First-principles data

Ru5Nb2Ti3 in P4/mmm, tetragonal
functional: PET-OMat-S (machine-learned potential)
E_form: -0.52 eV atom⁻¹

barium oxide in P63/mmc, hexagonal
functional: DFT-PBEsol
E_form: -2.57 eV atom⁻¹
experiment: BaO (NaCl type, Fm-3m): formation enthalpy -553.5 kJ/mol (298 K)

Ga2In3Mg4 in C2/m, monoclinic
functional: DFT-PBEsol
E_form: -0.10 eV atom⁻¹

MgCa4 in I4/m, tetragonal
functional: DFT-HSE06
remark: doubtful: it includes the strain energy of another functional's geometry
E_form: -0.01 eV atom⁻¹

Zn5Rh6B in Immm, orthorhombic
functional: vdW-DF2
remark: doubtful: it includes the strain energy of another functional's geometry
E_form: -0.13 eV atom⁻¹

Pb5Sn3S4Se4 in Pmm2
functional: r2SCAN+rVV10
E_form: -0.60 eV atom⁻¹

V2Ti2ZrN5 in I4/mmm, tetragonal
functional: DFT-HSE06
remark: doubtful: it includes the strain energy of another functional's geometry
E_form: -1.45 eV atom⁻¹

MgAs2O6 in P-31m, trigonal
functional: DFT-PBEsol
E_form: -1.67 eV atom⁻¹

niobium pentoxide in C2/m, monoclinic
functional: OFR2
remark: doubtful: it relaxed to a cell whose proportions differ from the given one's by over 8%
E_form: -2.64 eV atom⁻¹
experiment: Nb2O5 (phase not stated): formation enthalpy -463.2 kcal/mol (298 K)

Zr3Ti3GaSb2 in P-62m
functional: rSCAN
remark: doubtful: the cell isn't fully relaxed
E_form: -0.73 eV atom⁻¹

ordered OsSbTe0.25S0.75 in P1, triclinic
functional: MS-PBEl
remark: doubtful: it includes the strain energy of another functional's geometry
E_form: -0.10 eV atom⁻¹

SrAs2S4 in P1
functional: DFT-r2SCAN
E_form: -0.80 eV atom⁻¹

rhombohedral KNbO3 in R3m
functional: DFT-PBEsol
E_form: -2.65 eV atom⁻¹
experiment: KNbO3 (orthorhombic perovskite, Amm2): formation enthalpy -1336 kJ/mol (powder, 298 K, oxide melt solution calorimetry with thermochemical cycle)

yttrium sulfide in Pnma, orthorhombic
functional: DFT-PBEsol
remark: doubtful: it includes the strain energy of another functional's geometry
E_form: -2.35 eV atom⁻¹
experiment: Y2S3 (P21/m): formation enthalpy -1180 kJ/mol (298 K)

GaSr2GeN in P21/m, monoclinic
functional: SOGGA11
E_form: -0.59 eV atom⁻¹

ordered Mg0.25Cd0.625Hg0.125S in Fmm2, orthorhombic
functional: DFT-HSE06
E_form: -0.88 eV atom⁻¹